Formula & Space group & Case & measured & Theory & Remark & Calculated lowest direct band-gap energy E_dir [eV] \\
\hline
ScN & - & (001) film, about 9 Å thick, with Al for the outermost Sc & - & HSEsol & - & 1.507 \\
B2NP & R3m, #160 & (11-20) face, 7.2 Å thick film & - & rSCAN & - & 1.212 \\
Ga2NP & R3m, #160 & (11-20) face, 5.3 Å thick film & - & optB88-vdW & - & 0.866 \\
AuYS2 & P3m1, #156 & - & - & PBEsol0 & - & 1.444 \\
rock-salt RbF & Fm-3m & (001) surface, 11.5 Å film & bulk RbF (Fm-3m): band gap = 10.3 eV & HSE06@PBE & - & 6.769 \\
ordered Ge0.5Si0.5O2 & P21/c, #14 & - & - & HSE06@PBE & - & 5.042 \\
Rh2O3(II)-type aluminium oxide & - & (100) face, 7.1 Å thick film & bulk Al2O3 (hR10, R-3c): band gap = 8.7 eV (ceramic, >99% purity) & HSE06 & - & 5.603 \\
YbH2 (ytterbium(II) hydride) & Pnma, #62 & (100) face, 11.3 Å thick film & - & PBEsol & 4f levels left out & 3.369 \\
alpha-germanium monotelluride & - & - & - & PBE0@PBE & - & 1.577 \\
ordered ZnS0.5Se0.5 & R3m, #160 & (11-20) face, 5.8 Å thick film & - & HSE06@PBE & - & 3.271 \\
ordered GaTe0.5Se0.5 & R3m, #160 & two-dimensional (2D) nanosheet, 3 monolayers & GaTe0.5Se0.5 (alloy, monoclinic, C2/m): band gap = 1.8 eV (nanostructure, photoluminescence) & rVV10 & - & 0.427 \\
Sn2AsBr & Pmn21, #31 & two-dimensional (2D) nanosheet, 2 monolayers & - & HSE03 & - & 1.187 \\
SrHfO3 (strontium hafnium oxide) & Pnma, #62 & (100) face, 8.7 Å thick film & SrHfO3 (Pnma): band gap = 6.1 eV (film, spectroscopic ellipsometry) & PBEsol & - & 3.636 \\
MgZn3O4 & P3m1 & (11-20) surface, 6.6 Å film & MgZn3O4 (alloy, P63mc): band gap = 3.83 eV (film, optical absorption) & PBE & - & 1.791 \\
orthorhombic iron disulphide & - & (010) face, 5.4 Å thick film & - & PBE & doubtful & 0.346 \\
In4Ga2Se5S & Cm & sheet, 2 layers & - & HSE06@PBE & - & 1.899 \\